First-principles data

RPA@PBEsol run on Ni2CoAl3 (P4/mmm, tetragonal) (remark: doubtful: it includes the strain energy of another functional's geometry) finished: ΔH_f = -0.56 eV/atom
BEEF-vdW run on Ba3HfZr2As6 (C2/m, monoclinic) finished: ΔH_f = -1.07 eV/atom
PBEsol run on Nb2Ti3Mo4 (P-3m1) finished: volume per atom = 15.9 A^3/atom
PBEsol run on Cr2Rh3 (I4/mmm, tetragonal) finished: mean density of states in a window of roughly ±0.2 eV centred on E_F = 1.430 states/eV per atom, spin polarisation near the Fermi level = 52.94 %, largest local magnetic moment (spin contribution) = 1.837 μ_B
PBEsol run on corundum-type In2O3 (R-3c, rhombohedral) finished: volume per atom = 12.8 A^3/atom; vs expt.: volume = 12.61 Å³/atom (diffraction)
PBEsol+SOC run on ZrFe2Sb (P63/mmc) (remark: not the ground state) finished: magnetization M = 0.68 Bohr magnetons per atom
SCAN+rVV10 run on CsAcSe2 (P63/mmc, hexagonal) finished: ΔH_f = -2.05 eV/atom
PET-MAD-S 1.6 (machine-learned potential) run on RaSb2O6 (P-31m, trigonal), under biaxial strain of +3% in the (0001) plane, other dimensions fixed finished: ΔE vs. the undeformed cell = 24.59 meV per atom, average in-plane stress (σ_xx + σ_yy)/2 (tensile > 0) = 7.585 GPa
MACE-MPA-0 (machine-learned potential) run on CoRhNi10 (I4/mmm, tetragonal), [001]–[110] shear strain: +2.25% finished: ΔE vs. the undeformed cell = 2.444 meV per atom, τ = 3.090 GPa
PBEsol run on D022 NbAl3, [100]–[001] shear strain: +0.75% finished: mean density of states in a window of roughly ±0.2 eV centred on E_F = 0.163 states/eV per atom, Fermi velocity averaged over the Fermi surface = 2.920 10⁵ m/s, ΔE vs. the undeformed cell = 0.303 meV per atom, τ = 0.825 GPa
PET-OMat-S (machine-learned potential) run on ordered Ta0.75Nb0.25N (Imm2, orthorhombic) finished: ΔH_f = -1.19 eV/atom
PET-MAD-S 1.6 (machine-learned potential) run on NiSi (Pmmn, orthorhombic), [010]–[100] shear strain: +1.8% finished: ΔE vs. the undeformed cell = 1.148 meV per atom, τ = 1.802 GPa
r2SCAN run on Y2NiIn (P21/m, monoclinic) finished: average distance from the In site to its 9 nearest neighbors = 3.071 Å
LDA run on Rb2SeCl4Br2 (I4/mmm, tetragonal) (remark: doubtful: it includes the strain energy of another functional's geometry) finished: ΔH_f = -1.40 eV/atom
GFN1-xTB (tight binding) run on Ge2Si2C (Imm2), at 4 GPa finished: mean density of states in a window of roughly ±0.2 eV centred on E_F = 0.108 states/eV per atom
LAK run on HgCN2 (P21/c, monoclinic), biaxially strained by -1.5% in the (001) plane finished: optical transition energy (median) = 6.830 eV
PET-OMAD-S (machine-learned potential) run on Nb2Rh2TlSb (I-42d, tetragonal) finished: volume per atom = 19.4 A^3/atom
PBEsol run on Ni2CuSe6 (C2/m, monoclinic), uniaxial [010] strain of -1% finished: d_max from Cu to its first coordination shell = 2.530 Å, strain averaged over the two transverse directions = 0.390 %
PBEsol run on ordered ZnSiP1.5Sb0.5 (C2, monoclinic), cell parameters taken from Zn2Si2As3Sb finished: bulk modulus = 49 GPa
HSE06 run on SnPbHg6Se6Te2 (Pm, monoclinic) finished: calculated band gap = 0.00 eV
rVV10 run on BaPbAsCl (Pmm2) finished: ΔH_f = -1.15 eV/atom
r2SCAN run on D022 VPt3, biaxially strained by +2.4% in the (001) plane finished: magnetization M = 0.26 Bohr magnetons per atom; vs expt.: unstrained VPt3 (I4/mmm): saturation moment per atom = 0.025 μB (4.2 K, high-field magnetization to 150 kOe)
r2SCAN run on La2Lu2In2O (I4/mmm, tetragonal) finished: volume per atom = 26.4 A^3/atom
rVV10 run on Li2SiSe3 (Cc, monoclinic) (remark: doubtful: it includes the strain energy of another functional's geometry) finished: ΔH_f = -0.86 eV/atom